compound & space group & case & functional & remark & result & observed \\
\hline
tetragonal FeGaMo & #107 & - & PET-OMat-S (machine-learned potential) & - & single-crystal elastic constant C44 117.0 GPa; Poisson's ratio (Hill) 0.286; polycrystalline longitudinal sound velocity 5.758 km s⁻¹; polycrystalline transverse sound velocity 3.150 km s⁻¹; Debye temperature (elastic) 440.1 K & - \\
cubic Rb & #229 & - & PBEsol & - & single-crystal elastic constant C44 2.04 GPa; Poisson's ratio (Hill) 0.357 & C44 1.71 GPa (cubic, single crystal, 170 K), Poisson's ratio 0.292 (bcc) \\
bcc W & - & - & PBEsol & - & single-crystal elastic constant C44 153.1 GPa; Poisson's ratio (Hill) 0.290; polycrystalline longitudinal sound velocity 5.249 km s⁻¹; polycrystalline transverse sound velocity 2.852 km s⁻¹; Debye temperature (elastic) 378.4 K & C44 151.5 GPa (single crystal), Poisson's ratio 0.28 (bulk), longitudinal speed of sound 5.22 km/s (ultrasonic), transverse speed of sound 2.963 km/s (isotropic, derived from tabulated elastic moduli), Debye temperature 400 K (calorimetric, low-temperature limit) \\
hexagonal GeSn & #186 & - & GFN1-xTB (tight binding) & - & single-crystal elastic constant C44 19.33 GPa; Poisson's ratio (Hill) 0.339; HV (empirical estimate) 3.527 GPa; polycrystalline longitudinal sound velocity 4.128 km s⁻¹; polycrystalline transverse sound velocity 2.039 km s⁻¹; Debye temperature (elastic) 223.7 K & - \\
trigonal BeSSe2Zn2 & #156 & - & PET-OMat-S (machine-learned potential) & - & single-crystal elastic constant C44 29.17 GPa; Poisson's ratio (Hill) 0.287; polycrystalline longitudinal sound velocity 4.887 km s⁻¹; polycrystalline transverse sound velocity 2.668 km s⁻¹; Debye temperature (elastic) 323.8 K & - \\
Nd2ZnTiO6 & P4/mmm & - & rigid-ion Morse (force field) & - & single-crystal elastic constant C44 78.59 GPa; Poisson's ratio (Hill) 0.262; polycrystalline longitudinal sound velocity 6.257 km s⁻¹; polycrystalline transverse sound velocity 3.553 km s⁻¹; Debye temperature (elastic) 509.1 K & - \\
trigonal Hg2S3SeZn2 & #156 & - & Stillinger-Weber (force field) & - & single-crystal elastic constant C44 24.69 GPa; Poisson's ratio (Hill) 0.342; polycrystalline longitudinal sound velocity 4.237 km s⁻¹; polycrystalline transverse sound velocity 2.077 km s⁻¹; Debye temperature (elastic) 243.9 K & - \\
rock-salt ScSb & Fm-3m & - & LDA & - & single-crystal elastic constant C44 24.05 GPa & - \\
MoAl3 & I4/mmm & - & PBEsol & - & single-crystal elastic constant C44 96.89 GPa & - \\
Cd2AsI & R3m & - & PET-OMat-S+D3(BJ) (machine-learned potential) & - & single-crystal elastic constant C44 1.52 GPa; Poisson's ratio (Hill) 0.381; polycrystalline longitudinal sound velocity 2.532 km s⁻¹; polycrystalline transverse sound velocity 1.109 km s⁻¹; Debye temperature (elastic) 116.2 K & - \\
TiTaRuCu & P4mm & - & PET-OMat-S (machine-learned potential) & - & single-crystal elastic constant C44 77.74 GPa; Poisson's ratio (Hill) 0.334; polycrystalline longitudinal sound velocity 5.101 km s⁻¹; polycrystalline transverse sound velocity 2.548 km s⁻¹; Debye temperature (elastic) 344.9 K & - \\
Mg3ScGaO6 & R3m & - & SevenNet-l3i5 (machine-learned potential) & - & single-crystal elastic constant C44 56.78 GPa; Poisson's ratio (Hill) 0.316; polycrystalline longitudinal sound velocity 7.671 km s⁻¹; polycrystalline transverse sound velocity 3.979 km s⁻¹; Debye temperature (elastic) 581.5 K & - \\
tetragonal Ag2LiTl & #139 & - & SevenNet-l3i5 (machine-learned potential) & - & single-crystal elastic constant C44 18.43 GPa; Poisson's ratio (Hill) 0.397; polycrystalline longitudinal sound velocity 2.722 km s⁻¹; polycrystalline transverse sound velocity 1.127 km s⁻¹; Debye temperature (elastic) 142.1 K & - \\
cubic CV & - & - & AM05 & - & single-crystal elastic constant C44 198.5 GPa; Poisson's ratio (Hill) 0.217; polycrystalline longitudinal sound velocity 10.31 km s⁻¹; polycrystalline transverse sound velocity 6.197 km s⁻¹; Debye temperature (elastic) 992.4 K & Poisson's ratio 0.22 (cubic) \\
TlVC2 & R3m & - & PET-OMat-S (machine-learned potential) & - & single-crystal elastic constant C44 40.98 GPa; Poisson's ratio (Hill) 0.330; polycrystalline longitudinal sound velocity 4.687 km s⁻¹; polycrystalline transverse sound velocity 2.360 km s⁻¹; Debye temperature (elastic) 320.5 K & - \\
tetragonal MoO6Re & #99 & - & PET-MAD-S 1.6 (machine-learned potential) & - & single-crystal elastic constant C44 60.35 GPa; Poisson's ratio (Hill) 0.278; polycrystalline longitudinal sound velocity 6.929 km s⁻¹; polycrystalline transverse sound velocity 3.840 km s⁻¹; Debye temperature (elastic) 535.3 K & - \\
Ta2Mo & P-3m1 & - & PET-OMAD-S (machine-learned potential) & - & single-crystal elastic constant C44 75.81 GPa; Poisson's ratio (Hill) 0.363; polycrystalline longitudinal sound velocity 4.328 km s⁻¹; polycrystalline transverse sound velocity 2.006 km s⁻¹; Debye temperature (elastic) 262.5 K & - \\
fcc Ag & - & - & PBE & - & single-crystal elastic constant C44 46.69 GPa & C44 46.1 GPa (single crystal) \\
SbBiSe2Te & R3m & - & LDA & - & single-crystal elastic constant C44 39.00 GPa; Poisson's ratio (Hill) 0.255 & - \\
hexagonal CaCdMg10 & #191 & - & PET-OMAD-S (machine-learned potential) & - & single-crystal elastic constant C44 13.33 GPa; Poisson's ratio (Hill) 0.280; polycrystalline longitudinal sound velocity 4.887 km s⁻¹; polycrystalline transverse sound velocity 2.703 km s⁻¹; Debye temperature (elastic) 304.9 K & - \\
trigonal Hg2S3TeZn2 & #156 & - & PET-OMat-S (machine-learned potential) & - & single-crystal elastic constant C44 14.77 GPa; Poisson's ratio (Hill) 0.355; polycrystalline longitudinal sound velocity 3.365 km s⁻¹; polycrystalline transverse sound velocity 1.595 km s⁻¹; Debye temperature (elastic) 181.4 K & - \\
HfZn2Al & P4/mmm & on the lattice of HfZn2Ga & PET-OMat-S (machine-learned potential) & - & single-crystal elastic constant C44 68.36 GPa; Poisson's ratio (Hill) 0.260; polycrystalline longitudinal sound velocity 4.639 km s⁻¹; polycrystalline transverse sound velocity 2.642 km s⁻¹; Debye temperature (elastic) 343.6 K & - \\
HfZrTaN3 & P3m1 & - & SevenNet-l3i5 (machine-learned potential) & - & single-crystal elastic constant C44 119.6 GPa; Poisson's ratio (Hill) 0.347; polycrystalline longitudinal sound velocity 5.744 km s⁻¹; polycrystalline transverse sound velocity 2.779 km s⁻¹; Debye temperature (elastic) 411.4 K & - \\
CuAu-ordered AsGa2Sb & - & - & PBE & doubtful & single-crystal elastic constant C44 37.91 GPa; Poisson's ratio (Hill) 0.270; HV (empirical estimate) 4.199 GPa; polycrystalline longitudinal sound velocity 4.123 km s⁻¹; polycrystalline transverse sound velocity 2.313 km s⁻¹; Debye temperature (elastic) 256.0 K & - \\
RuCu2Al6 & P-3m1 & - & PET-OMat-S (machine-learned potential) & - & single-crystal elastic constant C44 35.62 GPa; Poisson's ratio (Hill) 0.340; polycrystalline longitudinal sound velocity 5.810 km s⁻¹; polycrystalline transverse sound velocity 2.858 km s⁻¹; Debye temperature (elastic) 376.0 K & - \\
rhombohedral CdMgSe2 & #160 & - & SevenNet-0+D3(BJ) (machine-learned potential) & - & single-crystal elastic constant C44 13.83 GPa; Poisson's ratio (Hill) 0.359; polycrystalline longitudinal sound velocity 3.924 km s⁻¹; polycrystalline transverse sound velocity 1.841 km s⁻¹; Debye temperature (elastic) 205.0 K & - \\
rhombohedral Si5Sn3 & #160 & - & PET-OMAD-S (machine-learned potential) & - & single-crystal elastic constant C44 24.85 GPa & - \\
SnGe4 & I-4m2 & - & SevenNet-l3i5 (machine-learned potential) & - & single-crystal elastic constant C44 20.65 GPa & - \\
C40 Si2V & - & - & MACE-MPA-0 (machine-learned potential) & - & single-crystal elastic constant C44 131.8 GPa; Poisson's ratio (Hill) 0.229; polycrystalline longitudinal sound velocity 9.492 km s⁻¹; polycrystalline transverse sound velocity 5.629 km s⁻¹; Debye temperature (elastic) 797.1 K & C44 135.7 GPa (experimental value quoted from Chu et al. 1996), Poisson's ratio 0.158 (single crystal, Hill average of measured single-crystal elastic constants), longitudinal speed of sound 8.76 km/s (by ultrasonic measurement), transverse speed of sound 5.535 km/s (ultrasonic), Debye temperature 660 K (calorimetric, low-temperature specific heat) \\
trigonal S7SeSn4 & #156 & - & PET-MAD-S 1.6+D3(BJ) (machine-learned potential) & - & single-crystal elastic constant C44 10.45 GPa; Poisson's ratio (Hill) 0.262 & - \\
InCuGa2O4 & P-6m2 & - & PBEsol & - & single-crystal elastic constant C44 36.98 GPa; Poisson's ratio (Hill) 0.308; polycrystalline longitudinal sound velocity 6.034 km s⁻¹; polycrystalline transverse sound velocity 3.176 km s⁻¹; Debye temperature (elastic) 464.2 K & - \\
CsInPb2F6 & R3 & - & SevenNet-0 (machine-learned potential) & - & single-crystal elastic constant C44 9.83 GPa; Poisson's ratio (Hill) 0.344; polycrystalline longitudinal sound velocity 2.084 km s⁻¹; polycrystalline transverse sound velocity 1.017 km s⁻¹; Debye temperature (elastic) 119.8 K & - \\